{"formula": "iron zinc hydride FeZn₂H₆", "sg": "Fm3̄m", "xc": "DFT (r2SCAN)", "formation energy [eV/atom]": 0.1}
{"formula": "scandium titanium nitride ScTi₂N₃", "sg": "Immm", "xc": "DFT (PBEsol)", "intrinsic resistivity at 300 K [uOhm cm]": 16}
{"formula": "barium europium sulfide Ba₂EuS₇", "sg": "C2", "xc": "DFT (r2SCAN)", "cell volume per atom [Å^3/atom]": 26}
{"formula": "Hf₂Sb₃Te", "sg": "Cm", "xc": "r2SCAN+rVV10, from the optical spectrum", "ħω_p (Drude) [eV]": 3.04}
{"formula": "lead hafnium bromide PbHfBr₆", "sg": "R3̄", "xc": "r2SCAN+rVV10", "calculated smallest direct gap [eV]": 3.01}
{"formula": "KBrF₄ (potassium tetrafluorobromate)", "sg": "I4/mcm", "xc": "hybrid DFT (HSE06)", "formation energy [eV/atom]": -1.6, "measured": "formation enthalpy = -967.4 kJ/mol (quoted from Shagalov's 2010 dissertation)"}
{"formula": "strontium lanthanum scandium oxide SrLaScO₄", "sg": "Cmcm", "xc": "hybrid DFT (HSE06)", "calculated smallest direct gap [eV]": 3.46}
{"formula": "cesium molybdenum selenide Cs₂MoSe₄", "sg": "Pnma", "xc": "r2SCAN+rVV10", "formation energy [eV/atom]": -1.0}
{"formula": "rubidium gold chloride Rb₄Au₃Cl", "sg": "Im3̄m", "case": "start: r²SCAN", "xc": "GW (G0W0@r2SCAN)", "calculated electronic band gap [eV]": 2.6}
{"formula": "La₄O₄Se₃", "sg": "Amm2", "case": "temperature: 300", "xc": "DFT (PBEsol)", "lattice thermal conductivity along the most conductive direction at 300 K from the Boltzmann transport equation with PBEsol [W/mK]": 5.98, "smallest principal value of the PBEsol lattice thermal conductivity tensor at 300 K [W/mK]": 2.53, "PBEsol ratio of κph along the most conductive direction to κph along the least conductive at 300 K": 2.4, "κl,avg (300 K, isotopically pure, BTE, PBEsol) [W/mK]": 4.46, "PBEsol-BTE average phonon linewidth normalized by frequency at 300 K [%]": 1.7, "thermal-conductivity-weighted median phonon mean free path Λ50 at 300 K (Boltzmann transport, PBEsol) [nm]": 20.2}
{"formula": "strontium zirconium nitride SrZrN₂", "sg": "P6₃/mmc", "xc": "DFT (r2SCAN)", "net magnetization [Bohr magnetons per atom]": 0.0}
{"formula": "barium zinc arsenide Ba₂ZnAs₂", "sg": "Ibam", "xc": "hybrid DFT (HSE06)", "calculated smallest direct gap [eV]": 1.36, "crystallographic density Dx [g cm⁻³]": 5.29, "energy above the lowest-energy combination of other phases [meV per atom]": -68}
{"formula": "NbS₂I₂", "sg": "C2/m", "xc": "r2SCAN+D4", "crystallographic density Dx [g cm⁻³]": 4.62}
{"formula": "NaLi2Cl3", "sg": "Cmc21", "xc": "DFT (r2SCAN)", "crystallographic density Dx [g cm⁻³]": 1.74, "energy above the lowest-energy combination of other phases [meV per atom]": 33, "cohesive energy [eV/atom]": 3.40}
{"formula": "ScTeBr", "sg": "Pmmn", "xc": "evGW0", "calculated electronic band gap [eV]": 1.8}
{"formula": "AgSbI₄", "sg": "Imma", "xc": "hybrid DFT (HSE06)", "calculated electronic band gap [eV]": 1.7}